Calculated properties

With bond-order (force field), we obtain for zincblende GaAs an atomic volume of 23 A^3/atom. In the lab, GaAs (F-43m) shows a volume of 22.59 Å³/atom (diffraction). Calculations on CdSnS2 [P4/mmm] (+2% uniaxial strain parallel to [100]) with PET-OMAD-S (machine-learned potential) yield an atomic volume of 22 A^3/atom. Calculations on TiS2 [P-3m1] (-1.5% equibiaxial strain in (0001)) with LDA yield an atomic volume of 17 A^3/atom. As measured, unstrained TiS2 (P-3m1) has a volume of 19.14 Å³/atom (diffraction). Calculations on CuAlTe2 [I-42d] (-2.4% uniaxial strain along [110]) with PBE yield an atomic volume of 28 A^3/atom. Calculations on Bi4PO4Br [C2/m] with PBE+D3 yield an atomic volume of 20 A^3/atom. With PBE, we obtain for LiMnF3 [P6322] (remark: not the ground state) an atomic volume of 11 A^3/atom. With r2SCAN, we obtain for Al2PAs [Pmn21] an atomic volume of 22 A^3/atom. With LDA, we obtain for MoNbC2 [Pmm2] (+1% equibiaxial strain in (001)) an atomic volume of 11 A^3/atom. Calculations on AlIn3P4 [R3m] (-1% equibiaxial strain in (0001)) with GFN1-xTB (tight binding) yield an atomic volume of 25 A^3/atom. Calculations on NbTi3O8 [Pmm2] (-2.4% biaxial strain in the (010) plane) with r2SCAN yield an atomic volume of 17 A^3/atom. With PBE, we obtain for AuHf2 [I4/mmm] (-0.75% equibiaxial strain in (001)) an atomic volume of 20 A^3/atom. Measurements on unstrained AuHf2 (I4/mmm) find a volume of 20.19 Å³/atom (diffraction). With LDA, we obtain for NiPtFe2 [Pmm2] an atomic volume of 12 A^3/atom.